Simulation summary

Within PBE, TaB2 (tantalum diboride) (space group P63/mmc) (at the lattice parameters of WB2) is found to have a theoretical electronic band gap of 0.00 eV. As measured, unstrained TaB2 (phase not stated) has a band gap of 0 eV (metallic, no gap). ordered CdS0.6Se0.2Te0.2 (space group Imm2) (pressurized to 2 GPa) was studied in PBE, where its theoretical electronic band gap equals 0.53 eV. CoNiPAs (space group Pmm2) was studied in SCAN, where its theoretical electronic band gap equals 0.00 eV. Within PBEsol, VTiO4 (space group Cmmm) (under biaxial strain of +1.6% in the (100) plane) is found to have a theoretical electronic band gap of 0.00 eV. ZnPt6Li (space group P4/mmm) was studied in PBE, where its theoretical electronic band gap equals 0.00 eV. B20 CoGe (space group P213) (at 8 GPa) was studied in HSE06, where its theoretical electronic band gap equals 0.00 eV. When CoGe (P213) at ambient pressure is measured, the band gap is 0 eV (metallic, no gap). Within HSE06@PBE, ilmenite-type sodium niobium oxide ([11-20] axis strained uniaxially by +2%) is found to have a theoretical electronic band gap of 5.91 eV. In experiments on unstrained NaNbO3 (Pbcm), the band gap is 3.48 eV. Within GW (G0W0@PBE), wurtzite BP (space group P63mc) (+1.5% uniaxial strain along [11-20]) is found to have a theoretical electronic band gap of 1.60 eV. When unstrained BP (F-43m) is measured, the band gap is 2.0 eV (298 K). Within PBE+D3(BJ), HfF2Cl2 (space group Cmmm) is found to have a theoretical electronic band gap of 3.21 eV. Within LDA, ordered CoGe0.25Si0.75 (space group R3) ([11-20] axis strained uniaxially by +1%) is found to have a theoretical electronic band gap of 0.00 eV. Ti2LaKO6 (space group Amm2) was studied in PBE, where its theoretical electronic band gap equals 2.11 eV. PbGeSiO6 (space group P2) (at the lattice parameters of SnGeSiO6) was studied in PBE, where its theoretical electronic band gap equals 1.57 eV. Within HSE06@PBE, willemite-II trisilicon tetranitride (shear strain of +2.25% between the [001] and [110] directions) is found to have a theoretical electronic band gap of 5.37 eV. In experiments on unstrained Si3N4 (amorphous), the band gap is 5.0 eV (stoichiometric). Within r2SCAN, Nb2Se3 (space group P21/m) (-0.5% biaxial strain in the (001) plane) is found to have a theoretical electronic band gap of 0.00 eV. In the lab, unstrained Nb2Se3 (P21/m) shows a band gap of 0 eV (a metal, no gap). Within vdW-DF-C09, TaS2 (tantalum(IV) sulfide) (space group R-3m) is found to have a theoretical electronic band gap of 0.00 eV. Al2PAs (space group R3m) (+0.75% uniaxial strain along [11-20]) was studied in PBE, where its theoretical electronic band gap equals 1.37 eV. Within vdW-DF2, Si2GeO6 (space group C2) (under biaxial strain of -2% in the (001) plane) is found to have a theoretical electronic band gap of 4.05 eV. Within PBE, ordered W0.5Mo0.5O3 (space group P21) ([010] axis strained uniaxially by -3%) is found to have a theoretical electronic band gap of 1.37 eV. Within PBEsol, ordered Zr0.25Ti0.75O2 (space group C222) (shear strain of +3.6% between the [100] and [010] directions) (remark: doubtful: the cells may differ in a second way, such as a distortion that only some of them made, so their differences needn't come from the stated change) is found to have a theoretical electronic band gap of 2.23 eV. AlBNP (space group P3m1) (under biaxial strain of -2% in the (0001) plane) was studied in PBE, where its theoretical electronic band gap equals 1.00 eV. SnPbSe2 (space group P4/mmm) was studied in TPSS, where its theoretical electronic band gap equals 0.00 eV. Within PBEsol, Al10TiW (space group P312) (-3% axial strain along [0001] at fixed cross-section) is found to have a theoretical electronic band gap of 0.00 eV. Within HSEsol, ZrGeO4 (zirconium orthogermanate) (space group I-4m2) is found to have a theoretical electronic band gap of 4.94 eV. LaNbO4 (lanthanum orthoniobate) (space group Cmmm) (at the lattice parameters of ErNbO4) was studied in PBE, where its theoretical electronic band gap equals 2.03 eV. As measured, unstrained LaNbO4 (monoclinic fergusonite, C2/c) has a band gap of 4.35 eV (powder, UV-vis diffuse reflectance).